Calculated properties

HSEsol predicts that Cd8Si8Sb15N (C2) has a V/N of 27.7 Å³ per atom.
r2SCAN meta-GGA predicts that rutile MnF2 (P42/mnm) has a V/N of 13.0 Å³ per atom. Experimentally, it has a volume of 13.10 Å³/atom (diffraction).
r²SCAN+rVV10 gives Ca2NbO4 (Pbam) a V/N of 12.7 Å³ per atom.
r²SCAN+U predicts that black dioptase (copper metasilicate) (R-3) has a V/N of 15.6 Å³ per atom. When CuSiO3 (R-3) is measured, the volume is 15.50 Å³/atom (diffraction).
r2SCAN meta-GGA gives Ca5Cr3O12 (Pnma) a V/N of 13.8 Å³ per atom.
r²SCAN+rVV10 gives GeSiTe3 (P21/c) a V/N of 32.8 Å³ per atom.
r²SCAN+rVV10 predicts that ZrPtAl (P-62m) has a V/N of 17.6 Å³ per atom.
r2SCAN meta-GGA gives CaMn3Al9 (C2/m) a V/N of 16.0 Å³ per atom.
r2SCAN meta-GGA predicts that KLa2NbO6 (C2/m) has a V/N of 15.8 Å³ per atom.
r2SCAN meta-GGA gives K2CeO3 (C2/m) a V/N of 17.5 Å³ per atom.
r2SCAN meta-GGA predicts that Cu2InO4 (C2/m) has a V/N of 11.5 Å³ per atom.
HSE06+D3 gives CuAlSeS (I212121) a V/N of 19.4 Å³ per atom.
r²SCAN+rVV10 predicts that SbTe2 (P-3m1) has a V/N of 31.8 Å³ per atom.
r2SCAN meta-GGA predicts that Ca2PF (P3m1) has a V/N of 23.9 Å³ per atom.
r²SCANh gives PbCu7In8S16 (I-4) a V/N of 22.3 Å³ per atom.
r²SCAN+rVV10 gives AgCu3Ga4Se8 (P1) a V/N of 22.2 Å³ per atom.